Calculated properties

GGA-PBE predicts that CuGaSSe (Cc) has a conduction-band effective mass of 0.07 m_0.
r²SCAN predicts that diopside (CaMgSi2O6) (C2/c) (+2% biaxial strain in the (001) plane, other dimensions held) has a theoretical energy band gap of 5.66 eV.
LDA predicts that Ge2SbS2I3 (Cmcm) (at 1 GPa) (remark: doubtful) has a hole effective mass m_h* harmonically averaged over directions of 1.298 m_0.
GGA-PBE gives CdSnSb2 (R3m) a mean atomic volume of 37.0 A^3/atom.
SevenNet-l3i5 (machine-learned potential) predicts that MgCuO₂ (P6̄m2, no. 187) has a Voigt–Reuss–Hill shear modulus of 24.08 GPa and an E_Hill of 67.86 GPa.
PET-OMAD-S (machine-learned potential) predicts that ordered SnS₀.₂Te₀.₈ (I4/mmm, no. 139) ((001)-plane biaxial strain: +1%) has a mean atomic volume of 30.1 A^3/atom.
MACE-MPA-0 (machine-learned potential) predicts that Ce₂ZrO₆ (Immm, no. 71) ((100)-plane biaxial strain: +1.5%) has a mean atomic volume of 13.0 A^3/atom.
GGA-PBEsol gives Al₂CS (P3m1, no. 156) a theoretical energy band gap of 1.56 eV.
GGA-PBE predicts that LuY₂Ni₃Sb₃ (P3m1, no. 156) has a mean atomic volume of 21.1 A^3/atom.
GGA-PBEsol predicts that monoclinic Cu₂SnS₃ ((100)-plane biaxial strain: +1.6%) has a mean atomic volume of 19.9 A^3/atom. When unstrained Cu2SnS3 (Cc) is measured, the volume is 20.11 Å³/atom (diffraction).
LDA (VWN) gives Bi₂O₂Te (R3m, no. 160) (8 GPa) a theoretical lowest direct band-gap energy E_dir of 0.466 eV.
r²SCAN gives HgPbO₃ (R32, no. 155) ((0001)-plane biaxial strain: -2%) a length of lattice vector a of 5.725 angstrom, a unit-cell parameter c of 15.26 angstrom, a ρ of 10.48 g/cc, a mean nearest-neighbour distance of 2.197 angstrom, a shortest Hg nearest-neighbour distance of 2.238 angstrom and a longest Hg–neighbour distance in the first coordination sphere of 2.238 angstrom.